DFT results

When unstrained SrLaCuS3 (alloy, Pnma) is measured, the band gap is 1.86 eV (diffuse reflectance).
Task: estimate the HSE06 hybrid DFT result for the strontium lanthanum copper sulfide SrLaCuS<sub>3</sub> (No. 63) (+1.6% uniaxial strain along [010]).
Answer: theoretical E<sub>gap</sub> 2.34 eV

Q: What does DFT (PBEsol) give for Sr3Ag2Zn2P4 (P-3m1)?
A: The formation energy is -0.73 eV per atom.

Task: estimate the SevenNet-l3i5 (machine-learned potential) result for the indium fluoride In<sub>2</sub>F<sub>3</sub> (No. 12) (+1.5% biaxial strain in the (001) plane).
Answer: atomic volume 19.8 A^3/atom

Q: What does rVV10 give for Pb<sub>2</sub>H<sub>2</sub>Cl<sub>4</sub> (No. 14)?
A: The bulk elastic modulus is 15 GPa.